Calculated properties

r²SCAN+rVV10 run on A15 Cr3Si finished: cell volume per atom = 11 A^3/atom; vs measured: volume = 11.81 Å³/atom (diffraction)
SevenNet-0 (machine-learned potential) run on InGeO3 (P-31m) finished: cell volume per atom = 15 A^3/atom
PBEsol run on TiCo2 (Pnma) finished: cell volume per atom = 12 A^3/atom; vs measured: TiCo2 (Fd-3m): volume = 12.55 Å³/atom (diffraction)
SevenNet-l3i5+D3(BJ) (machine-learned potential) run on RbLiSnBr5Cl (P1) finished: cell volume per atom = 33 A^3/atom
PBEsol run on Ti2CrIr (Fm-3m) finished: cell volume per atom = 14 A^3/atom
PBEsol run on GaInAsSb (P2/m) finished: cell volume per atom = 29 A^3/atom
PBEsol run on Sc6AsSe5 (C2/m) finished: cell volume per atom = 20 A^3/atom
PBEsol run on Ta2Mo5 (R-3m) finished: cell volume per atom = 16 A^3/atom
PBEsol run on ScAu8Ag2 (C2/m) finished: cell volume per atom = 17 A^3/atom
EAM (force field) run on Co2PtNiCu4 (P3m1) finished: cell volume per atom = 12 A^3/atom
EAM (force field) run on Ti2Pt2Co3Cu (Pm) finished: cell volume per atom = 13 A^3/atom
PBEsol run on SrMgAg2Zn2 (P-3m1) finished: cell volume per atom = 21 A^3/atom
MACE-MPA-0 (machine-learned potential) run on ScPd6Bi (P4/mmm) finished: cell volume per atom = 17 A^3/atom
PBEsol run on ZrTi2V (P4/mmm) finished: cell volume per atom = 17 A^3/atom
PBEsol run on CaY3In8 (R3m) finished: cell volume per atom = 25 A^3/atom
LDA run on Sr5Bi2O2 (P4/mmm) finished: cell volume per atom = 27 A^3/atom